Calculations on Ge3SnO8 (P2/m) with GW (G₀W₀@PBE) yield a theoretical bandgap of 3.1 eV. Calculations on cubic disilver oxide (Pn-3m) with hybrid DFT (HSE06) yield a theoretical bandgap of 1.2 eV. Experiment gives Ag2O (Pn-3m) a band gap of 1.4 eV (direct, approximate). Calculations on orthorhombic ZrMo3N4 (Cmmm) (on the lattice of ZrTi3N4) with HSE03 yield a theoretical bandgap of 0.0 eV. Calculations on monoclinic HfSSe (C2/m) (+2.4% shear strain between [010] and [100]) with rev-vdW-DF2 yield a theoretical bandgap of 0.5 eV. Calculations on Mg2TiGeO6 (R3) with DFT-PBE yield a theoretical bandgap of 3.1 eV. With HSE03, we obtain for monoclinic BiSbTe3 (P2_1/m) (-0.5% biaxial strain in the (001) plane) a theoretical bandgap of 0.4 eV. With DFT (LDA), we obtain for trigonal GeSnS3Se (P3m1) (-4.5% biaxial strain in the (0001) plane) a theoretical bandgap of 0.0 eV. Calculations on P-aurous bromide with r²SCAN+D3(BJ) yield a theoretical bandgap of 1.9 eV. With HSE06@PBE, we obtain for chalcopyrite magnesium silicon diphosphide (I-42d) a theoretical bandgap of 1.9 eV. In experiments on it, the band gap is 2.2 eV. Calculations on rhombohedral In5NP2As2 (R3m) with HSE03 yield a theoretical bandgap of 0.0 eV. Calculations on InGa3S4 (P3m1) with PBE+D4 yield a theoretical bandgap of 1.3 eV. With PBE+D3(BJ), we obtain for trigonal VSTe (P-3m1) (on the lattice of MoSTe) a theoretical bandgap of 0.0 eV. Calculations on cubic zirconium(IV) oxide (Fm-3m) with hybrid DFT (HSE06) yield a theoretical bandgap of 5.0 eV. Measurements on it find a band gap of 5.8 eV (cubic fluorite, indirect). Calculations on trigonal ordered InSe0.75S0.25 (P3m1) (P3m1 order with 0% unlike pairs) with DFT (LDA) yield a theoretical bandgap of 0.2 eV. With GW (G₀W₀@PBE), we obtain for rock-salt RbH (Fm-3m) (+1.5% biaxial strain in the (001) plane) a theoretical bandgap of 5.1 eV. In the lab, unstrained RbH (Fm-3m) shows an optical gap of 4.91 eV (at an unstated temperature, by optical transmission). Calculations on Ag9InSnSb (P4mm) (+2.4% uniaxial strain along [110]) with DFT-PBE yield a theoretical bandgap of 0.0 eV. With HSE06@PBE, we obtain for rhombohedral MgZnGe2O6 (R3) a theoretical bandgap of 4.9 eV. Calculations on anti-Ruddlesden–Popper Ca4As2O with r²SCAN+D3(BJ) yield a theoretical bandgap of 1.6 eV. Calculations on monoclinic Ta4WMo3N8 (C2/m) (+0.75% biaxial strain in the (010) plane) with DFT (LDA) yield a theoretical bandgap of 0.0 eV. Calculations on tetragonal Ba2ZrPbO6 (P4/mmm) (+3% uniaxial strain along [001]) with LDA (VWN) yield a theoretical bandgap of 0.2 eV. With DFT-PBE, we obtain for pilsenite (Bi4Te3) a theoretical bandgap of 0.0 eV. With DFT (r2SCAN), we obtain for orthorhombic LiBiTeO6 (Imma) a theoretical bandgap of 0.8 eV. With HSE06@PBE, we obtain for trigonal PbZn5SeTe5 (P3m1) (remark: doubtful: the step to a band edge, which was taken from another method's bands, may not hold here) a theoretical bandgap of 0.9 eV. Calculations on cubic Ca3Ag8 (Im-3m) with hybrid DFT (HSE06) yield a theoretical bandgap of 0.0 eV.